DFT results

Within MACE-MPA-0 (machine-learned potential), CoAu2Cu3Sn6 (space group #156) is found to have an elastic constant C44 of 31.77 GPa, a Poisson's ratio (Hill average) of 0.348, a longitudinal speed of sound in a polycrystal of 3.521 km/s, a transverse speed of sound in a polycrystal of 1.702 km/s and an elastic Debye temperature of 208.8 K. Within r2SCAN meta-GGA, oxygen (space group #136) (at p = 3 GPa) is found to have a largest spin moment on one atom of 0.660 μB. SnAsS3 (space group #148) was studied in r2SCAN+rVV10, where its volume equals 25.4 Å³ per atom. C3H3IO2 (space group #64) (at p = 1.5 GPa) was studied in r2SCAN+rVV10, where its volume equals 11.9 Å³ per atom. In the lab, C3H3IO2 (Cmce) at ambient pressure shows a volume of 13.97 Å³/atom (213 K, diffraction). Within LAK, Au2CuSn (space group #225) is found to have a volume of 19.1 Å³ per atom. CaAu4As2 (space group #166) was studied in HSE06 hybrid DFT, where its density of states within about 0.2 eV of the Fermi level equals 0.109 states/eV per atom. Within HSE03, CuGaOSe (space group #156) is found to have a computed smallest direct gap of 0.696 eV. V2CrGaO6 (space group #146) was studied in DFT-LDA, where its magnetic moment equals 0.10 μB per atom. Sc4Ag2TlAl (space group #166) was studied in BLYP, where its density of states within about 0.2 eV of the Fermi level equals 0.821 states/eV per atom. Within PET-OMat-S (machine-learned potential), Ga2AlTe4 (space group #39) is found to have a volume of 33.7 Å³ per atom. HfTaF6 (space group #225) was studied in DFT (PBEsol) (remark: doubtful: the cell is unstable against strain in DFT), where its elastic constant C11 equals 286.8 GPa, its elastic constant C12 equals 20.14 GPa and its elastic constant C44 equals -13.40 GPa. tin monoxide (space group #62) was studied in HSE06 hybrid DFT, where its computed band gap equals 2.19 eV. Measurements on SnO (P4/nmm) find a band gap of 0.7 eV.